Calculated properties

According to r2SCAN, Ag2Nb3S6Te [Amm2] has a lattice parameter a of 8.222 Å, a unit-cell parameter b of 9.973 Å, a lattice parameter c of 5.771 Å, a ρ_calc of 5.716 g/cm3, a mean nearest-neighbour distance of 2.493 Å and a minimum first-shell distance around Ag of 2.555 Å.
At the MS2 level, MoRhCo2 [P3m1, No. 156] shows a net magnetization of 0.85 μB per atom.
According to RPBE+SOC, a 2D form of Zr3Se4Te2 (at the lattice parameters of Pt3Se4Te2) (remark: doubtful) has a WF of 5.08 eV.
According to PBE, Ta2O5 [Pmmn] (-1% biaxial strain in the (010) plane) has a mean atomic volume of 14.0 Å³ per atom. In the lab, unstrained Ta2O5 (Pmmm) shows a volume of 12.73 Å³/atom (diffraction).